Simulation summary

Formula  Method  Remark  Result  expt.
film of indium(101) on lithium metasilicate (100) (lithium metasilicate type)  r2SCAN+rVV10  this method failed a lab check: a work of adhesion's change between two substrates  reversible work per unit area to separate the interface into two free surfaces 0.350 J m-2; effective work of adhesion min(W_sep, 2γ_metal) 0.346 J m-2; equilibrium contact angle 109 degrees  -
lanthanum/SiGe(110) contact  r²SCAN  -  interface energy -2.75 J m-2  -
barium hydride iodide (001) (P4/nmm) covered by zirconium trisulfide (001) (P21/m)  r2SCAN+rVV10  -  work per unit area to separate the interface into two free surfaces 0.196 J m-2; minimum interfacial distance 3.55 Å; interface dipole potential -0.0849 eV  -
tin telluride (100) (Fm-3m)/terbium vanadate (110) (I41/amd) interface  r2SCAN+rVV10 with HSE06 band edges  4f levels left out  valence band offset of SnTe with respect to TbVO4 4.04 eV; conduction band offset of SnTe with respect to TbVO4 -0.161 eV  -
AlHf on top of amorphous zirconia  r²SCAN  a learned potential made the glass; this method failed a lab check: effective work function on HfO₂  eWF 3.78 eV  -
monoclinic C5Nb6  r²SCAN  -  cell volume per atom 12.2 Å³ per atom  volume 12.00 Å³/atom (diffraction)
bilayer with zirconium nitride chloride on top of tin selenide  HSE06 with r2SCAN's spin-orbit shift  unreliable, as it has next to no gap  theoretical band gap of SnSe 1.51 eV; theoretical band gap of ZrNCl 2.88 eV  -
PdCoO2(01-12) (R-3m) covered by tin(100) (I41/amd)  r2SCAN+rVV10  -  work per unit area to separate the interface into two free surfaces 1.46 J m-2; minimum interfacial distance 2.25 Å; work function of Sn minus that of PdCoO2 -1.05 eV  -